DFT (r2SCAN) predicts that VPSe (space group Immm) (+2.25% biaxial strain in the (001) plane) has an average volume per atom of 16.0 Å3/atom.
DFT (r2SCAN) gives SrO (strontium monoxide) (space group No. 194) (-1% (11-20) biaxial strain) an average volume per atom of 16.8 Å3/atom. Experimentally, unstrained SrO (Fm-3m) has a volume of 17.19 Å³/atom (298 K, diffraction).
SevenNet-0 (machine-learned potential) gives Ti4FeNi3 (space group No. 123) an average volume per atom of 13.4 Å3/atom.
SevenNet-l3i5+D3(BJ) (machine-learned potential) predicts that Hg3ZnS2Te2 (space group No. 156) (-1.2% (0001) biaxial strain) has an average volume per atom of 28.2 Å3/atom.
SevenNet-l3i5+D3(BJ) (machine-learned potential) predicts that Cs2PdO2 (space group No. 71) has an average volume per atom of 20.8 Å3/atom.
rev-vdW-DF2 gives tetragonal bismuth(III) oxybromide (space group No. 129) (-1.5% (001) biaxial strain) an average volume per atom of 21.0 Å3/atom. Experiment gives unstrained BiOBr (P4/nmm) a volume of 20.64 Å³/atom (diffraction).
DFT (r2SCAN) predicts that Sc4RhCu2Al (space group No. 166) has an average volume per atom of 17.6 Å3/atom.
r2SCAN+D3(BJ) gives Se (elemental selenium) (space group No. 15) (remark: doubtful: it relaxed to a cell whose proportions differ from the given one's by over 8%) an average volume per atom of 30.0 Å3/atom. Experimentally, Se (P21/c) has a volume of 28.47 Å³/atom (173 K, diffraction).
DFT-PBEsol predicts that SnSiGeO6 (space group No. 1) (+0.8% (010) biaxial strain) has an average volume per atom of 14.5 Å3/atom.
rVV10 predicts that Nb2ZrSe6 (space group No. 12) has an average volume per atom of 24.3 Å3/atom.
DFT (r2SCAN) predicts that RbAuCl4 (rubidium tetrachloroaurate(III)) (space group No. 14) has an average volume per atom of 30.4 Å3/atom. When RbAuCl4 (C2/c) is measured, the volume is 29.33 Å³/atom (diffraction).
HSE06+D3 gives Zn3SiS2F6 (space group No. 164) an average volume per atom of 16.2 Å3/atom.
DFT (r2SCAN) predicts that VMo3B4 (space group No. 6) has an average volume per atom of 10.0 Å3/atom.
PET-OMat-S (machine-learned potential) predicts that Bi2MoO6 (space group No. 121) has an average volume per atom of 16.1 Å3/atom. In experiments on Bi2MoO6 (Pca21), the volume is 13.59 Å³/atom (diffraction).
r2SCAN+SOC gives Mg5Ru4In (space group No. 123) an average volume per atom of 16.3 Å3/atom.
BEEF-vdW predicts that SiP4Se7 (space group No. 164) has an average volume per atom of 22.1 Å3/atom.
DFT (r2SCAN) gives Au5Zn3 (space group No. 123) (+0.5% (001) biaxial strain) an average volume per atom of 16.2 Å3/atom.
r2SCAN+rVV10 predicts that Ba2VO3H (space group No. 71) (P = 3 GPa) has an average volume per atom of 14.3 Å3/atom.
DFT (LDA) gives TiSn3S6Se2 (space group No. 5) (P = 0.5 GPa) an average volume per atom of 22.0 Å3/atom.
DFT-PBEsol gives NiCu4Al5 (space group P3m1) an average volume per atom of 13.2 Å3/atom.
DFT-PBEsol gives CoNiAgSb4 (space group No. 12) (-0.5% (010) biaxial strain) an average volume per atom of 19.9 Å3/atom.
DFT-PBEsol gives chromium gallium carbide MAX phase (space group No. 194) (-2% (0001) biaxial strain) an average volume per atom of 10.5 Å3/atom.
DFT (r2SCAN) predicts that Mg2Co2Si3 (space group No. 12) has an average volume per atom of 13.7 Å3/atom.
r2SCAN+D3(BJ) predicts that Al2InGaSe2S2 (space group No. 8) (ordered, space group Cm, 0% unlike pairs) (remark: doubtful: it relaxed to a cell whose proportions differ from the given one's by over 8%) has an average volume per atom of 24.4 Å3/atom.
CHGNet 0.3.0 (machine-learned potential) predicts that Ti2ZnN MAX phase (+2% (0001) biaxial strain) has an average volume per atom of 13.4 Å3/atom.
DFT-PBEsol gives L12 Fe3Ge an average volume per atom of 11.5 Å3/atom. Measurements on Fe3Ge (P63/mmc) find a volume of 12.21 Å³/atom (diffraction).
DFT (r2SCAN) predicts that K2CdGeO4 (space group I-4) has an average volume per atom of 16.7 Å3/atom.
DFT (LDA) predicts that Sc3Cu2Ag3 (space group No. 189) has an average volume per atom of 16.7 Å3/atom.
r2SCAN+D3(BJ) predicts that MoP2 (space group Cmc21) (+0.75% uniaxial strain along [100]) has an average volume per atom of 14.6 Å3/atom.
DFT-PBEsol predicts that BaGe2As2 (space group No. 105) has an average volume per atom of 26.4 Å3/atom. In the lab, BaGe2As2 (P42mc) shows a volume of 26.26 Å³/atom (diffraction).
PET-MAD-S 1.6 (machine-learned potential) gives Li2CuTaS4 (space group Pc) an average volume per atom of 20.6 Å3/atom.
DFT-PBEsol gives NaLaTi2O6 (space group P4/mmm) an average volume per atom of 11.6 Å3/atom.